Calculated properties

tetragonal In₂AlSe₄ in P4̄2₁m; PBEsol; volume 27.7 Å³ per atom
rhombohedral NaRb₂Ag₃BiSb in R3m; WC (remark: doubtful: it includes the strain energy of another functional's geometry); energy of formation -0.19 eV per atom
tetragonal Ba₂CuO₂ClBr in I4mm; MACE-MPA-0 (machine-learned potential); elastic constant C44 19.73 GPa; Poisson's ratio (Hill average) 0.270; longitudinal speed of sound in a polycrystal 3.786 km/s; transverse speed of sound in a polycrystal 2.126 km/s; elastic Debye temperature 249.8 K
rhombohedral In₅NAs₂Sb₂ in R3m; r2SCAN; energy of formation -0.06 eV per atom
monoclinic In₄GaN₂As₃ in Cm; PET-OMAD-S (machine-learned potential); lowest optical phonon at the zone centre (negative if imaginary) 35.85 cm⁻¹
MnFe3Te4 in P-42m; HSE06; largest spin moment on one atom 4.125 μB
VRuNiSi3 in Pmm2; r2SCAN; energy of formation -0.39 eV per atom
delafossite ScCuO2 in R-3m; r2SCAN; volume 12.8 Å³ per atom [expt.: volume 12.75 Å³/atom (diffraction)]
orthorhombic AgFe₂SbTe₄ in Aem2, +2.4% biaxial strain in the (001) plane, other dimensions held; PBEsol; density of states within about 0.4 eV of the Fermi level 0.805 states/eV per atom; spin polarisation near the Fermi level 2.15 %; largest spin moment on one atom 2.821 μB; energy relative to the unstrained cell 9.273 meV/atom; mean in-plane stress, positive in tension 2.024 GPa
monoclinic Ga₃Te₂Se₂ in C2/m; PBEsol; density of states within about 0.2 eV of the Fermi level 0.254 states/eV per atom
tetragonal Ba₂VInAl₂S₈ in P4̄2m; MS0; net moment 0.14 μB per atom
monoclinic K₂CdCl₄ in C2/m; MS1; energy of formation -1.68 eV per atom
rhombohedral ScAl₂BN₄ in R3m; HSE06; volume 10.2 Å³ per atom
tetragonal CuAuSn in I4/mmm, +3% biaxial strain in the (001) plane; HSE06 (remark: doubtful); energy relative to the unstrained cell 14.50 meV/atom
tetragonal Fe₂PtNi₃ in P4/mmm, -2.4% biaxial strain in the (001) plane; AM05; density of states within about 0.2 eV of the Fermi level 0.984 states/eV per atom; spin polarisation near the Fermi level -42.22 %; largest spin moment on one atom 2.570 μB
tetragonal MgCd₃Te₄ in P4̄m2; PET-OMat-S (machine-learned potential); shear modulus (Hill average) 12.70 GPa; Young's modulus (Hill average) 33.96 GPa; elastic constant C11 55.92 GPa; elastic constant C12 19.38 GPa; elastic constant C13 29.43 GPa; elastic constant C33 44.01 GPa
rhombohedral La₄CuAg₂In in R3̄m; PET-MAD-S 1.6 (machine-learned potential); bulk modulus 53 GPa
Y2FeCoGe4 in C2, Amm2 order; PBEsol; volume 17.3 Å³ per atom
tetragonal AgAlZrSe₄ in I4̄; HSE06; volume 28.7 Å³ per atom
hexagonal CePt₂Zn₃ in P6/mmm, -3% biaxial strain in the (0001) plane, other dimensions held; TASK; net moment 0.13 μB per atom
orthorhombic MgRuGa in Cmcm; optB88-vdW; density of states within about 0.2 eV of the Fermi level 0.440 states/eV per atom
tetragonal Ag₂Bi₂ZrO₄Se₂ in I4/mmm; r²SCAN+D3(BJ); hole mass (harmonic mean over directions) 0.566 m_e
Ga4CO4 in Cmc21, on the lattice of Al4CO4; PBEsol (remark: doubtful); hole mass (harmonic mean over directions) 0.898 m_e
In2Al3As3P2 in Imm2; OFR2 (remark: doubtful: it includes the strain energy of another functional's geometry); energy of formation -0.46 eV per atom